Crystal  Space group  Case  Functional  Result  experiment
trigonal SnPt2S4Se2  #156  +0.75% equibiaxial strain in (0001)  HSE06+D3  unit-cell parameter a 3.646 Å; c lattice constant 16.48 Å; mass density 6.958 g/cm³; mean nearest-neighbour distance 2.473 Å; shortest center-to-vertex distance in the Sn coordination polyhedron 2.558 Å; longest Sn bond length in the first coordination shell 2.653 Å  -
trigonal ZrMo2O8  #164  [11-20] axis strained uniaxially by +1%  rev-vdW-DF2  unit-cell parameter a 5.822 Å; c lattice constant 5.648 Å; mass density 4.052 g/cm³; mean nearest-neighbour distance 1.796 Å; shortest center-to-vertex distance in the Mo coordination polyhedron 1.719 Å; longest Mo bond length in the first coordination shell 1.802 Å  unstrained ZrMo2O8 (monoclinic, C2/c): density 4.771 g/cm³ (powder, X-ray density, X-ray diffraction)
monoclinic C2H2N6O4  #14  -  r2SCAN+D3(BJ)  unit-cell parameter a 8.921 Å; cell length b 7.703 Å; c lattice constant 9.952 Å; mass density 1.905 g/cm³; mean nearest-neighbour distance 1.221 Å; β angle of the conventional unit cell 117.4 °  a = 9.213, b = 7.761, c = 10.18 Å (single crystal, 293 K, single-crystal X-ray diffraction, on the paper's own axes)
monoclinic Mn3Fe4Co  #10  at a pressure of 15 GPa  DFT (PBEsol)  unit-cell parameter a 2.348 Å; cell length b 3.882 Å; c lattice constant 8.924 Å; mass density 9.161 g/cm³; mean nearest-neighbour distance 2.338 Å; shortest center-to-vertex distance in the Co coordination polyhedron 2.348 Å  -
orthorhombic NiAuIn  #74  [010] axis strained uniaxially by +0.8%  r2SCAN meta-GGA  unit-cell parameter a 5.534 Å; cell length b 6.698 Å; c lattice constant 5.955 Å; mass density 11.15 g/cm³; mean nearest-neighbour distance 2.633 Å; shortest center-to-vertex distance in the Au coordination polyhedron 2.633 Å  -
monoclinic CuNbO3  #12  [001] axis strained uniaxially by +1.5%  r2SCAN meta-GGA  unit-cell parameter a 9.520 Å; cell length b 8.521 Å; c lattice constant 6.850 Å; mass density 4.888 g/cm³; mean nearest-neighbour distance 1.844 Å; shortest center-to-vertex distance in the Cu coordination polyhedron 1.800 Å  CuNbO3 (C2/m): a = 9.499, b = 8.439, c = 6.768 Å (powder X-ray diffraction, on the paper's own axes)
monoclinic InNF  #12  -  rVV10  unit-cell parameter a 5.226 Å; cell length b 5.097 Å; mass density 3.930 g/cm³; mean nearest-neighbour distance 1.929 Å; β angle of the conventional unit cell 104.9 °  -
tetragonal Sn4HgSeTe4  #107  -  r2SCAN meta-GGA  unit-cell parameter a 4.378 Å; c lattice constant 31.98 Å; mass density 6.854 g/cm³; mean nearest-neighbour distance 3.031 Å; shortest center-to-vertex distance in the Te coordination polyhedron 3.081 Å; longest Te bond length in the first coordination shell 3.493 Å  -